First-principles data

HSE gives alpha-Sr2CrO4 (space group I4/mmm) a computed energy gap of 2.2 eV. Experimentally, Sr2CrO4 (I4/mmm) has a band gap of 0.3 eV (film, in-plane optical conductivity).

HSE gives SrNdCuS3 (space group Pnma) (remark: 4f levels left out) a computed energy gap of 2.1 eV. Measurements on SrNdCuS3 (Pnma) find a band gap of 1.94 eV (powder, diffuse reflectance).

HSE predicts that Mg2Al3MoS8 (space group R-3m) has a computed energy gap of 2.8 eV.

HSE gives V2O3(OH)2 (space group C2/m) a computed energy gap of 2.3 eV. In experiments on V2O3(OH)2 (C2/m), the optical gap is 1.2 eV (nanostructure, absorption onset from reflectance).